DFT results

## Cu2Pd3Sr [P6/mmm]
DFT-r2SCAN results
resistivity times mean free path along worst axis: 18.6 ×10⁻¹⁶ Ω m²

## AuBaMg3 [P21/m]
DFT-r2SCAN results
colour CIELAB (L*): 86
colour CIELAB (a*): 1
colour CIELAB (b*): 1
colour CIELAB (C*): 2

## Pt2Sb2Sr [C2/m]
DFT-r2SCAN results
mean Bader charge (Sr): 1.46 e
mean Bader charge (Pt): -0.94 e
mean Bader charge (Sb): 0.21 e

## FePt4 [I4/m]
DFT-r2SCAN results
bulk modulus: 247 GPa

## La2FePd3As4 [P-4m2]
DFT-r2SCAN results
states at the Fermi level: 0.49 per eV per atom

## Ca2GeLaN [P4/mmm]
DFT-r2SCAN results
shear modulus: 55.1 GPa
Young's modulus: 131 GPa
Poisson ratio: 0.19
density: 4.39 g/cm³
hydrostatic bulk modulus: 69.6 GPa
universal anisotropy index: 0.03

## F14K6Zn3 [P3]
DFT-r2SCAN results
formation energy: -2.58 eV/atom

## Cd2O4RaRb2 [C2/m]
DFT-r2SCAN results
distance to the next valence band: 0.01 eV

## YRhBN [P4/nmm]
DFT-r2SCAN results
volume: 12.7 Å³/atom

## F3KPd [Pm-3m]
DFT-HSE06 results
calculated least direct gap: 4.04 eV

## SrGeO3 (strontium germanate) [P-1]
DFT-r2SCAN results
shear modulus: 26.7 GPa
Young's modulus: 71.2 GPa
Poisson ratio: 0.34
density: 4.59 g/cm³
hydrostatic bulk modulus: 71.6 GPa
universal anisotropy index: 3.1
experiment: density = 4.47 g/cm³ (triclinic, direct density measurement); SrGeO3 (Pm-3m): bulk modulus = 203 GPa (powder, synchrotron X-ray diffraction at 22-55 GPa)

## BiLaRb2Te4 [P2/m]
r2SCAN+rVV10 results
energy above hull: 11 meV/atom
cohesive energy: 3.53 eV/atom
density: 5.42 g/cm³
formation energy with spin-orbit coupling: -1.190 eV/atom

## AsCrSe [P213]
DFT-r2SCAN results
energy above hull: 39 meV/atom
cohesive energy: 3.48 eV/atom
density: 5.95 g/cm³

## Mg4Pt2Rh [R-3m]
DFT-r2SCAN results
plasma frequency: 4.48 eV
rms Fermi velocity: 7.02 ×10⁵ m/s
resistivity times mean free path: 17.9 ×10⁻¹⁶ Ω m²
lowest plasma frequency: 4.39 eV
highest plasma frequency: 4.53 eV
resistivity times mean free path along best axis: 17.8 ×10⁻¹⁶ Ω m²

## Bi2InS4 [Pbam]
DFT-r2SCAN results
mean interband ε2 from 800 to 2500 nm: 5.6

## tetragonal zinc fluoride
DFT-r2SCAN results
bulk over shear modulus: 3.12
longitudinal sound speed: 5.80 km/s
transverse sound speed: 2.75 km/s
mean sound speed: 3.09 km/s
Debye temperature: 408 K
minimum lattice thermal conductivity: 1.2 W/(m K)
experiment: longitudinal speed of sound = 5.643 km/s (rutile, 296 K, isotropic Hill average from single-crystal elastic constants, ultrasonic pulse), transverse speed of sound = 2.818 km/s (rutile, 298 K, Hill average of single-crystal constants, ultrasonic pulse), Debye temperature = 294 K (rutile, from Moessbauer effect, Zn-67 Moessbauer)